Simulation summary

Crystal  Symmetry  System  experiment  Functional  Remark  Result
SiGe5N8  Pm  neutral Ge vacancy (site 3 of 5), 28-atom cell  -  LDA  -  net spin moment of the cell 3.948 μB; largest spin moment on one atom 0.568 μB
Ni6CoPt  P-6m2  -  -  r2SCAN+rVV10  -  magnetic moment 0.84 μB/atom
Y5Sc3As4P4  C2/m  -  -  r2SCAN  -  density 4.668 g/cm³; mean distance to the nearest neighbour 2.786 Å; lattice constant a 13.79 Å; lattice constant b 7.958 Å; lattice constant c 7.953 Å; β of the conventional cell 125.2 °
Mg2PbSnSe4  Pmm2  neutral V_{Se} center (site 1 of 4), cell size N_atoms = 32  -  HSE06  -  computed widest gap near the Fermi level 0.712 eV; computed gap between filled and empty levels 0.712 eV
Te2O2SeS  Pm  -  -  HSE06+D3  -  volume 20.5 Å³/atom
Sr3CaO4  Pm-3m  P substituting for O (next to 2 Ca and 4 Sr), 1 in 16  -  r2SCAN+D3(BJ)-ATM  -  net spin moment of the cell 1 μB; largest spin moment on one atom 0.592 μB
Ti2WGe2  P4/mbm  (100) surface, 13.2 Å film  -  PBEsol  -  work function 4.30 eV
(110) Pt5Au4 surface  I4/mmm  12.0-Å-thick slab  -  vdW-DF3-opt2  -  density of states within about 0.2 eV of the Fermi level 1.025 states/eV per atom
Y3GeTe2  C2/m  -  -  r2SCAN  -  formation energy -1.53 eV/atom
(100) NbW8 surface  I4/mmm  19.0-Å-thick slab  -  PET-OMat-S (machine-learned potential)  -  surface energy 3.95 J/m2
(100) BaPdP surface  I41md  10.9-Å-thick slab  -  MACE-MPA-0 (machine-learned potential)  -  surface energy 0.79 J/m2
MgZrCu4  F-43m  neutral Mg_{Zr} center, cell size N_atoms = 24  -  r2SCAN  -  density of states within about 0.4 eV of the Fermi level 0.448 states/eV per atom
(100) TaW5Mo surface  Fmm2  7.9-Å-thick slab  -  PBEsol  -  computed band gap 0.00 eV
(100) Sr3Cu2Ga7 surface  C2/m  13.7-Å-thick slab  -  HSE06  doubtful: it includes the strain energy of another functional's geometry  surface energy 0.70 J/m2
In3SbSe2  I4/mmm  neutral V_{Sb} center, 30 atoms per supercell, pure elements as reference  -  HSE06  doubtful: it includes the strain energy of another functional's geometry  formation energy 0.88 eV
Li5ReN4  Pmmn  Mo substituting for Re, 1 in 4  -  DD-r2SCANH  -  computed widest gap near the Fermi level 2.602 eV; computed gap between filled and empty levels 2.019 eV; net spin moment of the cell 1 μB; largest spin moment on one atom 0.381 μB
(11-20) BaGeOsO6 surface  P312  10.3-Å-thick slab  -  PBEsol  -  ionization potential 5.44 eV
HfTi2Si3  C2  -  -  PBEsol  -  density of states within about 0.4 eV of the Fermi level 0.413 states/eV per atom; shear modulus (Hill average) 97.61 GPa; Young's modulus (Hill average) 242.2 GPa; highest zone-centre vibration of the computed cell 468.2 cm⁻¹; energy of mixing from TiSi and HfSi in the Cmcm structure 22.20 meV/atom; Poisson's ratio (Hill average) 0.241
WMo2Al  P42/mmc  Mn_{W} center, substituted fraction x = 1/8  -  PBEsol  -  substitution energy 0.20 eV
(001) NaGaAs surface  C2/m  21.3-Å-thick slab  -  HISS  -  computed smallest direct gap 1.355 eV
(010) Y2CuGe6 surface  Amm2  8.0-Å-thick slab  -  r2SCAN  -  work function 4.14 eV
ordered W0.5Mo0.5SeTe  P-3m1  Nb_{W} center, substituted fraction x = 1/6  -  LDA  doubtful  net spin moment of the cell 0.001 μB; largest spin moment on one atom 0.000 μB
(11-20) Ca3Mg4Y2 surface  P-3m1  11.0-Å-thick slab  -  HISS  -  computed band gap 0.00 eV
Pd2AuIn2  P4/mbm  (100) surface, 3.7 Å film  -  v2-sregTM  -  density of states within about 0.2 eV of the Fermi level 0.693 states/eV per atom
ordered ZrSn0.125Si0.375Ge0.5  Cm  -  -  r2SCAN  -  density 6.725 g/cm³; mean distance to the nearest neighbour 2.670 Å; lattice constant a 10.84 Å; lattice constant b 7.825 Å; lattice constant c 8.937 Å; β of the conventional cell 127.1 °
NaBaAgSnSe4  I-4  (100) surface, 7.4 Å film  -  HSE06  -  surface energy 0.20 J/m2
RhAl3  P63/mmc  (0001) surface, 7.7 Å film  -  PBEsol  -  density of states within about 0.2 eV of the Fermi level 0.611 states/eV per atom
HgGaAlTe4  I-4  In_{Hg} center, substituted fraction x = 1/5  -  mBEEF  -  computed widest gap near the Fermi level 1.308 eV; computed gap between filled and empty levels 0.000 eV
BiNbO4  C2/c  -  BiNbO4 (Pnna): highest zone-centre phonon = 894 cm⁻¹ (powder, Raman scattering at room temperature)  PBEsol  without LO-TO splitting  highest zone-center phonon 737 cm-1
ordered Ga0.625Al0.375N  R3m  -  -  HSEsol  -  computed widest gap near the Fermi level 3.409 eV; computed gap between filled and empty levels 3.409 eV
Ni2Ge  P63/mmc  As_{Ni} center (11-fold site), substituted fraction x = 1/24  -  vdW-DF-cx  -  density of states within about 0.4 eV of the Fermi level 0.530 states/eV per atom
V2PdAgS4  P-3m1  neutral Pd_{Ag} center, 32 atoms per supercell, pure elements as reference  -  vdW-DF-cx  doubtful: it includes the strain energy of another functional's geometry  formation energy -0.13 eV